Computed values

[TM] YRhAu2 (I-4m2) (remark: doubtful: it includes the strain energy of another functional's geometry): ΔEf = -0.6 eV/atom
[r2SCAN] Ca4Mg2Co3Rh (C2): ΔEf = 0.1 eV/atom
[r2SCAN] Co2Pt2Cu3 (C2/m): ΔEf = 0.0 eV/atom
[SOGGA] HfGeTe (P4/nmm) (remark: doubtful: it includes the strain energy of another functional's geometry): ΔEf = -0.8 eV/atom
[HSE06] MgIn3Sn2 (Cmmm) (remark: doubtful: it includes the strain energy of another functional's geometry): ΔEf = 0.0 eV/atom
[optB88-vdW] HfPd2P2 (P-3m1) (remark: doubtful: it includes the strain energy of another functional's geometry): ΔEf = -0.7 eV/atom
[optB88-vdW] PtPd3Bi8 (R-3) (remark: doubtful: it includes the strain energy of another functional's geometry): ΔEf = -0.1 eV/atom
[PET-OMAD-S (machine-learned potential)] W3MoC4 (P-6m2): ΔEf = -0.2 eV/atom
[MS-B86bl] NbMnIrAl (F-43m) (remark: doubtful: it includes the strain energy of another functional's geometry): ΔEf = -0.6 eV/atom
[r2SCAN] Ge2SSe3 (Cm) (remark: doubtful: it includes the strain energy of another functional's geometry): ΔEf = -0.3 eV/atom
[r2SCAN+SOC] LaIr2In2 (I4/mmm) (remark: doubtful: it includes the strain energy of another functional's geometry): ΔEf = -0.6 eV/atom
[r2SCAN+SOC] HfRhPdSn (F-43m) (remark: doubtful: it includes the strain energy of another functional's geometry): ΔEf = -0.7 eV/atom
[LDA] Sr4SiGeO8 (Pc) (remark: doubtful: it includes the strain energy of another functional's geometry): ΔEf = -3.1 eV/atom
[r2SCAN] Ta2VO6 (Cm): ΔEf = -3.0 eV/atom
[r2SCAN] Ga4AlP4Sb (Cm): ΔEf = -0.5 eV/atom
[HSE06] IrRh2Al4 (Cmmm): ΔEf = -1.1 eV/atom
[PBEsol] MoCr8 (I4/mmm): ΔEf = 0.0 eV/atom
[LDA] Ti2NbSi6 (C222) (remark: doubtful: it includes the strain energy of another functional's geometry): ΔEf = -0.7 eV/atom
[LDA] Sn2GeS2Se4 (C2/m) (remark: doubtful: it includes the strain energy of another functional's geometry): ΔEf = -0.3 eV/atom
[vdW-DF3-opt2] Sr2SiF8 (C2/m) (remark: doubtful: it includes the strain energy of another functional's geometry): ΔEf = -3.7 eV/atom
[PBEsol+D3] Na2AlGaP2H2 (Cm) (remark: doubtful: it includes the strain energy of another functional's geometry): ΔEf = -0.5 eV/atom
[LDA] CaTaN2 (R-3m) (remark: doubtful: it includes the strain energy of another functional's geometry): ΔEf = -1.9 eV/atom [experimental value: formation enthalpy -643.7 kJ/mol (powder, high-temperature oxide melt drop solution calorimetry)]
[rVV10] MnTa2F12 (P-1): ΔEf = -3.2 eV/atom
[MS-B86bl] TiIrGe (Pnma) (remark: doubtful: it includes the strain energy of another functional's geometry): ΔEf = -0.8 eV/atom